First-principles data

According to MACE-MPA-0 (machine-learned potential), HfAuCuAl (space group F-43m) has a volume per atom of 16.5 Å^3/atom.
At the DFT (PBEsol) level, MgCdO$_{2}$ (space group I$\bar{4}$2d) shows a volume per atom of 13.8 Å^3/atom.
According to PET-OMAD-S (machine-learned potential), Ti2Rh (space group I4/mmm) (-2.4% biaxial strain in the (001) plane) has a volume per atom of 14.6 Å^3/atom.
According to DFT (PBEsol), SrZrAs$_{2}$O$_{8}$ (space group C2/m) has a volume per atom of 15.0 Å^3/atom.
According to MACE-MPA-0 (machine-learned potential), KCd$_{2}$BO$_{3}$BrCl (space group R3) has a volume per atom of 26.3 Å^3/atom.
At the SCAN+rVV10 level, 1T-TiTe$_{2}$ (+0.5% uniaxial strain along [1-100]) shows a volume per atom of 27.3 Å^3/atom. In experiments on unstrained TiTe2 (P-3m1), the volume is 26.76 Å³/atom (diffraction).
According to DFT (LDA), InAlPAs (space group Pmm2) has a volume per atom of 23.4 Å^3/atom.
At the MS-PBEl level, LaPtSn (space group P$\bar{6}$m2) shows a volume per atom of 24.6 Å^3/atom. When LaPtSn (Pnma) is measured, the volume is 23.63 Å³/atom (diffraction).
At the DFT (r2SCAN) level, BeMgSn$_{2}$As$_{4}$ (space group I$\bar{4}$2m) shows a volume per atom of 24.7 Å^3/atom.
At the AM05 level, MoPt$_{3}$ (space group I4/mmm) shows a volume per atom of 14.8 Å^3/atom.
According to DFT (PBEsol), In$_{3}$NPSb (space group P1) has a volume per atom of 24.0 Å^3/atom.
According to DFT (PBEsol), Sr$_{2}$SiO$_{4}$ (space group Fddd) has a volume per atom of 14.9 Å^3/atom.
According to PET-OMAD-S (machine-learned potential), TaW3 (space group Immm) has a volume per atom of 16.1 Å^3/atom.
According to PET-MAD-S 1.6 (machine-learned potential), LaIr$_{2}$B$_{2}$N (space group Fmmm) has a volume per atom of 12.8 Å^3/atom.
At the vdW-DF-cx level, HfNb$_{2}$S$_{6}$ (space group P$\bar{3}$1m) shows a volume per atom of 19.5 Å^3/atom.
According to BLYP, In$_{2}$Al$_{2}$N$_{3}$As (space group Pm) (-2% biaxial strain in the (001) plane) has a volume per atom of 16.4 Å^3/atom.
According to DFT (r2SCAN), MgCd2Se3 (space group Cmc21) has a volume per atom of 28.0 Å^3/atom.
At the SCAN level, GePdNi$_{2}$Si$_{2}$ (space group P4mm) shows a volume per atom of 13.2 Å^3/atom.
At the DFT (r2SCAN) level, CuAgB$_{2}$S$_{4}$ (space group I$\bar{4}$) (+2.4% biaxial strain in the (100) plane) shows a volume per atom of 15.5 Å^3/atom.
At the hybrid DFT (HSE06) level, CsAcSeTe (space group R3m) shows a volume per atom of 42.5 Å^3/atom.
According to DFT (PBEsol), Sr$_{4}$Au$_{4}$As$_{3}$P (space group Imm2) (-1% biaxial strain in the (001) plane) has a volume per atom of 24.5 Å^3/atom.
At the r²SCAN+D3(BJ) level, HfZr$_{2}$S$_{5}$Se (space group P3m1) shows a volume per atom of 23.1 Å^3/atom.
At the DFT (PBEsol) level, CdIn$_{2}$GeSb$_{4}$ (space group I$\bar{4}$2m) shows a volume per atom of 32.8 Å^3/atom.
At the optPBE-vdW level, RuIrGeSi (space group Cmmm) shows a volume per atom of 14.1 Å^3/atom.
At the optB86b-vdW level, TiCrN (space group P4/nmm) shows a volume per atom of 10.3 Å^3/atom.
According to DFT (PBEsol), NbInGa (space group Cmcm) has a volume per atom of 18.0 Å^3/atom.
According to MS1, MgSn$_{3}$ (space group I4/mmm) has a volume per atom of 25.0 Å^3/atom.
According to hybrid DFT (HSE06), Ca2RhAgN (space group P4/mmm) has a volume per atom of 19.4 Å^3/atom.
At the DFT (r2SCAN) level, Mg$_{5}$SeS$_{2}$Te$_{2}$ (space group Imm2) shows a volume per atom of 27.4 Å^3/atom.
According to SevenNet-0 (machine-learned potential), Ca$_{2}$MnO$_{3}$ (space group Immm) has a volume per atom of 13.2 Å^3/atom.
According to PET-OMAD-S (machine-learned potential), Ga$_{4}$Sb$_{3}$As (space group R3m) has a volume per atom of 27.0 Å^3/atom.
At the DFT (PBEsol) level, VNb$_{3}$C$_{2}$P$_{2}$ (space group P3m1) shows a volume per atom of 12.7 Å^3/atom.